Calculated properties

crystal & symmetry & case & functional & result & measured \\
\hline
Ta$_{3}$Si & No. 86 & - & DFT-r2SCAN & lattice constant a 10.17 Å; lattice constant c 5.191 Å; density 14.12 g/cm³; mean distance to the nearest neighbour 2.575 Å & a = 10.19, c = 5.17 Å (Ti3P type), density 14.11 g/cm³ (PTi3 type) \\
CdZnTe2 & Pmn21 & -1% biaxial strain in the (001) plane & DFT-r2SCAN & lattice constant a 4.411 Å; lattice constant b 7.719 Å; lattice constant c 7.366 Å; density 5.734 g/cm³; mean distance to the nearest neighbour 2.682 Å; shortest distance from Zn to its first shell of neighbours 2.630 Å & - \\
SnGeSi4O12 & C2 & at 8 GPa & DFT-PBEsol & lattice constant a 8.203 Å; lattice constant b 4.593 Å; lattice constant c 10.87 Å; density 4.019 g/cm³; mean distance to the nearest neighbour 1.643 Å; shortest distance from Si to its first shell of neighbours 1.612 Å & - \\
Sr$_{2}$Si & No. 62 & - & DFT-PBEsol & lattice constant a 7.970 Å; lattice constant b 5.092 Å; lattice constant c 9.486 Å; density 3.508 g/cm³; mean distance to the nearest neighbour 3.167 Å & a = 8.13, b = 5.16, c = 9.54 Å (diffraction, on the paper's own axes) \\